First-principles data

PBE+D3 run on Mg2HgZnO4 in P4mm (remark: doubtful) finished: density of states within about 0.2 eV of the Fermi energy = 0.041 states/eV per atom
DFT (PBEsol) run on MnPt in R-3m, rhombohedral (remark: not the ground state) finished: bulk modulus = 177 GPa
Stillinger-Weber (force field) run on HgZnSTe in R3m, at 2 GPa finished: volume per atom = 25.9 Å³/atom
DFT (PBEsol) run on SnMnAg2S4 in I-42m, tetragonal finished: highest spin moment of any atom = 3.985 μB
WC run on NiPdPtFe in Pmmm, orthorhombic finished: volume per atom = 13.2 Å³/atom
DFT (r2SCAN) run on Al2LuLaO6 in P-3m1, trigonal, P = 9 GPa finished: hole conductivity effective mass (directional harmonic mean) = 2.117 mₑ
HSE06@PBE run on CsLiTa2O6 in P4/mmm finished: calculated energy band gap = 3.71 eV
PBE+D3(BJ) run on Mo4SSe7 in P3m1, trigonal finished: unit-cell parameter a = 3.259 Å, lattice parameter c = 25.26 Å, calculated density = 6.925 g/cm^3, average nearest-neighbour interatomic distance = 2.505 Å, shortest bond length from Se to its first coordination sphere = 2.522 Å, longest Se–X distance (X = first-shell neighbor) = 2.531 Å
PBE+D3(BJ) run on Sn2S3Se in P3m1 finished: unit-cell parameter a = 3.709 Å, lattice parameter c = 11.73 Å, calculated density = 4.903 g/cm^3, average nearest-neighbour interatomic distance = 2.612 Å, shortest bond length from Se to its first coordination sphere = 2.691 Å, longest Se–X distance (X = first-shell neighbor) = 2.691 Å
DFT (LDA) run on m-zirconium oxide, -2.25% biaxial strain parallel to (010) finished: volume per atom = 10.9 Å³/atom [experiment: unstrained ZrO2 (P21/c): volume 11.74 Å³/atom (diffraction)]
DFT (PBE) run on AlGa2InSb4 in Cm, monoclinic finished: lowest zone-center optical phonon frequency (negative if imaginary) = 17.71 cm^-1
DFT (PBEsol) run on Co4GeSi3 in R3, rhombohedral, -2% biaxial strain parallel to (10-10) finished: lattice parameter c = 7.558 Å, calculated density = 7.663 g/cm^3, average nearest-neighbour interatomic distance = 2.288 Å, shortest bond length from Ge to its first coordination sphere = 2.310 Å, longest Ge–X distance (X = first-shell neighbor) = 2.776 Å, relative change in the (10-10) interplanar spacing = 1.678 %
DFT (PBEsol) run on TiZrVN3 in P3m1, trigonal, strained +3% in shear between [11-20] and [0001] finished: average nearest-neighbour interatomic distance = 2.092 Å, shortest bond length from V to its first coordination sphere = 2.052 Å, longest V–X distance (X = first-shell neighbor) = 2.123 Å
DFT (PBEsol) run on TlGaCr4C2 in P-6m2, hexagonal finished: heat of formation = -0.01 eV atom⁻¹
DFT (r2SCAN) run on W2S3Se, free-standing 2D crystal, ε_xx = +3%, other strain components zero, x ∥ shortest lattice vector (remark: doubtful) finished: conduction band minimum below the vacuum level = 3.70 eV
GFN1-xTB (tight binding) run on Ti5C2N3 in R-3m, rhombohedral finished: elastic constant C44 = 109.6 GPa, VRH Poisson's ratio = 0.298, longitudinal wave velocity of the polycrystalline aggregate = 8.645 km s⁻¹, polycrystalline transverse sound velocity = 4.638 km s⁻¹, Debye temperature from elastic constants = 728.9 K [experiment: Ti5C2N3 (alloy, Fm-3m): Poisson's ratio 0.212 (298 K, sound velocity)]